Computed values

formula; symmetry; system; theory; result; observed
Ti2N2O; Cmc2_1, no. 36; uniaxially strained by -1% along [100]; DFT (PBEsol); "d_max from Ti to its first coordination shell 1.913 Å; average lateral strain 0.443 %"; -
GeSi2N4; P2_1/m, no. 11; biaxial ε_∥ = +1%, (001) plane; DFT-LDA; calculated minimum vertical band gap 3.508 eV; -
Pb2TiSnO6; Amm2; +2.25% shear strain between [001] and [010]; DFT (PBE); "E(ε) − E(0) 1.005 meV/atom; τ 1.075 GPa"; -
wurtzite GaN; P63mc; -; r²SCAN+D3(BJ); cell volume per atom 11 Å³/atom; volume 11.52 Å³/atom (diffraction)
NaCrV2O7; P2/c, no. 13; -; PBE+U; "a-axis lattice constant 8.926 Å; lattice parameter b 4.959 Å; c-axis lattice parameter 6.931 Å; β (conventional cell) 112.4 °"; -
zinc blende AlAs; -; biaxial ε_∥ = -0.8%, (110) plane; PBE0@PBE; calculated band-gap energy 2.6 eV; unstrained AlAs (zincblende, F-43m): band gap 2.15 eV (298 K)
ZrNbSi2; Pmmm, no. 47; -; revPBE; "density of electronic states g(E) within roughly 0.2 eV on either side of the Fermi level 0.567 states/eV per atom; average Fermi velocity 5.180 10⁵ m/s"; -
Sr10Ge3Si3; F222; -1.5% biaxial strain in the (100) plane; DFT (PBEsol); "a-axis lattice constant 11.39 Å; lattice parameter b 11.16 Å; c-axis lattice parameter 15.44 Å; calculated density 3.989 g/cm^3; avg. NN distance r_NN 3.059 Å; shortest Sr–X distance (X in the first shell) 3.203 Å"; -